## Al3AsSb2 [No. 156], [0001]–[1-100] shear strain: +4.5%
DFT (PBEsol) results
computed smallest direct gap: 0.311 eV

## ZnI2O6 [P21]
DFT (r2SCAN) results
computed smallest direct gap: 3.706 eV

## Sr3ZrTi2O9 [P4/mmm]
revPBE results
computed smallest direct gap: 2.098 eV

## Pb4SeSTe2 [No. 123], [001]–[110] shear strain: +3%
DFT (r2SCAN) results
computed smallest direct gap: 0.268 eV

## TiZr3O8 [No. 115], 4 GPa
DFT (PBEsol) results
computed smallest direct gap: 2.335 eV

## cubic SrTiO3 [Pm-3m], +0.5% uniaxial strain along [111]
GW (G0W0@PBE) results
computed smallest direct gap: 3.722 eV
measured: unstrained SrTiO3 (perovskite, Pm-3m): smallest direct gap = 3.75 eV (ellipsometry)

## alpha-molybdenum(IV) telluride, 1 GPa
revTPSS results
computed smallest direct gap: 1.025 eV
measured: MoTe2 (P63/mmc): smallest direct gap = 1.06 eV (roughly, as the A exciton's energy, at an unstated temperature, by spectroscopic ellipsometry, on exfoliated multilayer flakes)

## Ti2N2O [No. 36], -3% [100] uniaxial strain
GW (G0W0@PBE) results
computed smallest direct gap: 3.479 eV

## gallium monoselenide (GaSe), ultrathin sheet, in-plane strain: -1%, biaxial
HSE06@PBE results
computed smallest direct gap: 3.385 eV

## Zr2N2ClBr [Pmm2]
DFT (r2SCAN) results
computed smallest direct gap: 2.254 eV

## NaNO2 [Imm2], +2% uniaxial strain along [010]
SCAN results
computed smallest direct gap: 3.009 eV
measured: unstrained NaNO2 (Imm2): optical gap = 3.14 eV (293.15 K, optical absorption edge)

## WSeTe [No. 156]
DFT (r2SCAN) results
computed smallest direct gap: 0.820 eV